DFT results

* Heusler NbRu2Al, uniaxially strained by +0.8% along [001]: DFT-PBEsol volume per atom 14.4 Å3/atom; vs measured: unstrained NbRu2Al (Fm-3m): volume = 14.43 Å³/atom (diffraction)
* ScSb3Ga4O12 (P2, no. 3): DFT-PBEsol formation energy -1.85 eV/atom
* Zr3PtSe8 (P-3m1, no. 164), at p = 6 GPa: DFT (LDA) theoretical Eg 0.00 eV
* MgMn3STe3 (C2): DFT-r2SCAN hole effective mass (harmonic mean over directions) 0.772 m₀, G_VRH 14.59 GPa, isotropic Young's modulus in the Voigt–Reuss–Hill (VRH) scheme 39.22 GPa, maximum site-projected spin moment 4.436 μ_B, Poisson's ratio (Voigt–Reuss–Hill average) 0.344, longitudinal sound velocity vl (polycrystalline) 3.769 km/s
* Mg2SnHg3Se3Te3 (Cm, no. 8): DFT-PBEsol (remark: doubtful: two programs disagree under PBEsol) hole effective mass (harmonic mean over directions) 0.799 m₀
* ZrPt3S8 (P-3m1, no. 164): DFT-HSE06 (remark: doubtful: it includes the strain energy of another functional's geometry) formation energy -0.76 eV/atom
* xenotime-type lutetium orthophosphate, at p = 16 GPa: BEEF-vdW volume per atom 10.8 Å3/atom; vs measured: LuPO4 (I41/amd) at ambient pressure: volume = 11.44 Å³/atom (298 K, diffraction)
* ordered Sn0.25Ge0.75O (P1, no. 1), (001)-plane biaxial strain: +0.75%: r2SCAN+rVV10 (remark: without LO-TO splitting) top zone-centre optical mode 593 cm⁻¹
* Ca2ZnGa (Fm-3m, no. 225), fixed Ca2AuGa cell: WC (remark: without LO-TO splitting) top zone-centre optical mode 200 cm⁻¹
* cadmium orthosilicate (I-42d, no. 122): CAM-B3LYP+SOC theoretical Eg 6.47 eV
* Pb4SnS5 (R-3m, no. 166): DFT-HSE06 theoretical Eg 0.58 eV; vs measured: Pb0.8Sn0.2S (alloy, Pnma): band gap = 1.22 eV (295 K, diffuse reflectance)
* InGaAlBSb4 (P222, no. 16): DFT-PBEsol bulk modulus B 57 GPa
* ordered Al2SnTe0.5S0.5 (I-4, no. 82): DFT-PBEsol frequency of the lowest Γ-point optical mode (negative values denote imaginary frequencies) 57.81 cm⁻¹
* monoclinic zirconium oxide: PET-OMAD-S (machine-learned potential) G_VRH 86.29 GPa, isotropic Young's modulus in the Voigt–Reuss–Hill (VRH) scheme 221.0 GPa, ΔE relative to P42/nmc -24.44 meV atom⁻¹, Poisson's ratio (Voigt–Reuss–Hill average) 0.280, longitudinal sound velocity vl (polycrystalline) 6.939 km/s, S-wave velocity of the polycrystalline material 3.833 km/s; vs measured: shear modulus = 97 GPa (baddeleyite), Young's modulus = 240 GPa (monoclinic, ceramic), Poisson's ratio = 0.3 (monoclinic, ceramic); ZrO2 (phase not stated): longitudinal speed of sound = 7020 m/s (ceramic, sample density 5.70 g/cm3), transverse speed of sound = 3660 m/s (ceramic, sample density 5.70 g/cm3)
* Ca2LaNbO6 (R3, no. 146), at p = 4 GPa: mBEEF volume per atom 14.1 Å3/atom
* CdHfO3 (R-3), +2.4% biaxial strain in the (10-10) plane: DFT-HSE06 (remark: without LO-TO splitting) top zone-centre optical mode 645 cm⁻¹
* CsLiI2 (P4/nmm), -1.5% uniaxial strain along [001]: M06 theoretical lowest direct bandgap 5.347 eV
* CdPbC4N4S4 (C2, no. 5): SevenNet-l3i5 (machine-learned potential) (remark: without LO-TO splitting) top zone-centre optical mode 2023 cm⁻¹
* ordered Hg0.4Zn0.6S0.4Te0.6 (R3m, no. 160), ε_biax = +1% in the (10-10) plane, all other strains zero: DFT-PBEsol frequency of the lowest Γ-point optical mode (negative values denote imaginary frequencies) 20.14 cm⁻¹
* SrCuIn2Ge (I4mm, no. 107): SevenNet-l3i5 (machine-learned potential) bulk modulus B 48 GPa
* Pb3Zn2SeTe4 (R3m): DFT-r2SCAN D_calc 6.060 g/cc, average nearest-neighbor distance ⟨dNN⟩ 2.793 angstrom, a-axis lattice constant 4.285 angstrom, unit cell dimension c 69.35 angstrom, average Pb-site bond length (4 nearest neighbors) 3.178 angstrom
* Ga3PAsSb (Cm, no. 8): DFT (LDA) (remark: doubtful: the gap is so narrow that the bands may be inverted) effective mass of electrons 0.03 m₀
* ordered Cs0.5K0.5HS (Pm, no. 6): DFT-r2SCAN D_calc 2.377 g/cc, average nearest-neighbor distance ⟨dNN⟩ 1.920 angstrom, average distance from K to its 3 nearest neighbors 3.096 angstrom, average distance from Cs to its 3 nearest neighbors 3.060 angstrom
* Ga2SSe2 (Cm, no. 8): DFT-PBEsol (remark: without LO-TO splitting) top zone-centre optical mode 325 cm⁻¹